Calculated properties

formula  space group  system  functional  volume per atom [Å3/atom]  experiment
anti-NiAs-type niobium mononitride  -  -  PBEsol  10  volume 10.55 Å³/atom (diffraction)
RuAgCu2  P3m1  -  PBEsol  13  -
Mg$_{2}$Ca  No. 194  -  PET-OMAD-S (machine-learned potential)  28  volume 28.62 Å³/atom (diffraction)
rock-salt titanium monocarbide  -  -  RPBE  10  volume 10.13 Å³/atom (diffraction)
MgAg2In  Fm-3m  -  PET-OMAD-S (machine-learned potential)  18  -
zinc germanium nitride (ZnGeN$_{2}$)  No. 166  (0001) in-plane biaxial strain of -3.6%  PBEsol+D3  9  unstrained ZnGeN2 (Pna21): volume 11.40 Å³/atom (diffraction)
TaMo2  Fmmm  -  EAM (force field)  16  -
B2 RuTi  -  -  r2SCAN  14  volume 14.42 Å³/atom (diffraction)